Computed values

anatase titanium(IV) oxide by r2SCAN → theoretical lowest direct bandgap 2.784 eV; vs expt.: smallest direct gap = 3.98 eV (anatase, experiment quoted from earlier work)